Computed values

DFT-PBEsol predicts that InGa4AsSb4 in R3m has a Θ_D (elastic) of 244.0 K. DFT-HSE06 predicts that cobalt monosilicide in Pnma (uniaxial strain ∥ [010]: +1%) (remark: without LO-TO splitting) has a highest Γ-point phonon frequency of 460 cm-1. Experiment gives unstrained CoSi (B20 cubic, P213) a highest zone-centre phonon of 423.4 cm⁻¹ (single crystal, 40 K, inelastic neutron scattering). PBEsol+D3(BJ) gives Ga2AlP2Sb in I-4m2 (remark: without LO-TO splitting) a highest Γ-point phonon frequency of 435 cm-1. r2SCAN+D3(BJ) gives YPdIn in P-62m an atomic volume of 21.4 Å³ per atom. DFT-PBEsol gives PbSn4S5 in R-3m a polycrystalline shear modulus in the Voigt-Reuss-Hill approximation of 33.47 GPa, a Young's modulus (Voigt–Reuss–Hill average) of 84.86 GPa, a c11 of 103.4 GPa, a c12 of 31.15 GPa, a c13 of 47.93 GPa and a c33 of 87.29 GPa. DFT-r2SCAN gives VW2TiSi8 in P4/mmm a ρ of 7.175 g/cm^3, an average distance from each atom to its closest neighbor of 2.573 Å, a unit cell dimension a of 3.179 Å, a c-axis lattice parameter of 15.82 Å and a mean bond length between the Ti site and its 10 nearest neighbours of 2.658 Å. MACE-MPA-0 (machine-learned potential) predicts that AgCu2 in P63/mmc has an incompressibility of 110 GPa. PET-OMat-S (machine-learned potential) gives Nb3CrC4 in Pm-3m (+2% biaxial strain parallel to (001)) (remark: without LO-TO splitting) a highest Γ-point phonon frequency of 580 cm-1.